Simulation summary

Within PBE+D3(BJ), wurtzite zinc sulfide [P6_3mc] is found to have a V/N of 19 Å³/atom. Experiment gives it a volume of 19.81 Å³/atom (diffraction).
orthorhombic tridymite (silica) [C222_1] (uniaxially strained by -0.75% along [100]) was studied in PET-MAD-S 1.6 (machine-learned potential), where its elastic strain energy equals 0.262 meV atom⁻¹ and its σ (uniaxial, tension positive) equals -0.744 GPa.
cubic scandium nitride ((001) biaxial strain, ε = +2.4%) was studied in PET-MAD-S 1.6 (machine-learned potential), where its V/N equals 12 Å³/atom. In experiments on unstrained ScN (Fm-3m), the volume is 11.39 Å³/atom (diffraction).
Within r²SCAN, Sn8AuCu [C222] is found to have an E_f of 0.1 eV per atom.
Within GGA-PBEsol, ordered AlAs0.5Sb0.5 [P-4m2] (uniaxially strained by +1% along [110]) is found to have a V/N of 26 Å³/atom.
B1 lanthanum monosulfide was studied in PET-OMat-S (machine-learned potential), where its V/N equals 25 Å³/atom. In the lab, LaS (Fm-3m) shows a volume of 24.24 Å³/atom (diffraction).
normal spinel magnesium orthotitanate (pressure: 7.5 GPa) was studied in GGA-PBE, where its V/N equals 10 Å³/atom.
Pb5Ge3O8 [Cm] (at 1 GPa) was studied in GLLB-SC, where its me* equals 0.45 mₑ.
K4SbTaO6 [P3] (-4.5% uniaxial strain along [0001], other dimensions held) was studied in HSE06@PBE, where its calculated lowest direct band-gap energy E_dir equals 4.496 eV.
AlIn3Sc2N6 [Amm2] (uniaxially strained by +3% along [010]) was studied in GGA-PBEsol, where its cell parameter a equals 4.497 angstrom, its unit-cell edge length b equals 4.689 angstrom, its unit-cell parameter c equals 13.31 angstrom, its density equals 6.454 g/cm³, its avg. NN distance rNN equals 2.154 angstrom and its shortest center-to-vertex distance in the In coordination polyhedron equals 2.211 angstrom.
Within GGA-PBE, InCa3 [Fm-3m] is found to have a density of electronic states g(E) within roughly 0.2 eV on either side of the Fermi level of 0.697 states/eV per atom and a ⟨vF⟩ of 4.195 10⁵ m/s.
Ga2La [P6/mmm] (in the unit cell of YGa2) was studied in GGA-PBE, where its density of electronic states g(E) within roughly 0.2 eV on either side of the Fermi level equals 0.626 states/eV per atom and its ⟨vF⟩ equals 4.183 10⁵ m/s.
Within PBE0@PBE, Li16Sb2N8O [R-3] (at 9 GPa) is found to have a calculated lowest direct band-gap energy E_dir of 4.710 eV.
Within GGA-PBE, Mn3RhN [Pm-3m] (at 3 GPa) is found to have a lowest optical-branch frequency at the BZ center (negative for an imaginary mode) of -106.5 cm^-1.
Within SevenNet-0 (machine-learned potential), HfZrCu6B [P4mm] is found to have a V/N of 13 Å³/atom.
tantalum digermanide [I4/mmm] (uniaxially strained by +1% along [100]) was studied in PET-OMat-S (machine-learned potential), where its lowest optical-branch frequency at the BZ center (negative for an imaginary mode) equals 144.6 cm^-1.
Within r²SCAN+rVV10, MoW3 [P2/m] is found to have an E_f of 0.0 eV per atom.
Within GGA-PBE, AlGaInAs3 [P3m1] (in the unit cell of InGaAlP3) is found to have a calculated energy band gap of 0.6 eV.
Within HSE, Lu2YN3 [Immm] is found to have a calculated energy band gap of 1.0 eV.
Within PET-OMAD-S (machine-learned potential), Re3WB8 [Imm2] is found to have a V/N of 9 Å³/atom.
Within GGA-PBEsol, NiPdPtFe [Pmmm] (+1.5% equibiaxial strain in (010), other strain components zero) is found to have a net magnetization of 1.2 μB per atom.
ordered Sn0.75Ge0.25O [Cm] was studied in GGA-PBEsol (remark: doubtful: it includes the strain energy of another functional's geometry), where its E_f equals -1.2 eV per atom.
A two-dimensional crystal of titanium nitride iodide (uniaxial Δa/a0 = +4%, with a the shortest lattice vector) was studied in MACE-MPA-0 (machine-learned potential), where its elastic strain energy equals 10.61 meV atom⁻¹ and its in-plane uniaxial stress (+ tensile, − compressive) equals 3.590 N/m.
Ag3YC [Pm-3m] was studied in revPBE+SOC, where its density of electronic states g(E) within roughly 0.2 eV on either side of the Fermi level equals 0.737 states/eV per atom.
Sn4Pb4CuAu [C2] was studied in PET-OMat-S (machine-learned potential), where its E_f equals 0.0 eV per atom.
Within GGA-PBEsol, Sn2Ba3As4 [P2_1/c] (uniaxially strained by +3.6% along [001]) (remark: doubtful: the k-points may have missed a band edge, or a crossing of bands) is found to have a me* of 0.58 mₑ.
MoNbS2Se2 [R3m] was studied in GFN1-xTB (tight binding), where its lowest optical-branch frequency at the BZ center (negative for an imaginary mode) equals 18.27 cm^-1.
Within r²SCAN+rVV10, B2 RuTi is found to have a C44 of 96.86 GPa, a polycrystalline Poisson's ratio ν (Hill average) of 0.281, a speed of sound (longitudinal, polycrystalline) of 6.846 km/s, a transverse wave speed cT in a polycrystalline solid of 3.779 km/s and a Debye temperature from elastic constants of 515.8 K.
Ga2Co6Mn3Si [I4/mmm] ((001) biaxial strain, ε = -1%) was studied in GGA-PBEsol, where its V/N equals 11 Å³/atom.
delafossite copper indium oxide ((0001) biaxial strain, ε = +1.5%) was studied in GGA-PBE, where its calculated lowest direct band-gap energy E_dir equals 0.552 eV.
Within MACE-MPA-0 (machine-learned potential), ordered InGa0.5Al0.5Se3 [Cm] is found to have a shear modulus (VRH average) of 17.16 GPa, a Young's modulus E in the Hill approximation of 45.77 GPa, a polycrystalline Poisson's ratio ν (Hill average) of 0.334, a speed of sound (longitudinal, polycrystalline) of 3.626 km/s, a transverse wave speed cT in a polycrystalline solid of 1.812 km/s and a Debye temperature from elastic constants of 205.8 K.
Within LDA, ordered Hf0.125Ti0.875N [P2/m] ((100) biaxial strain, ε = -1.5%) is found to have a V/N of 9 Å³/atom.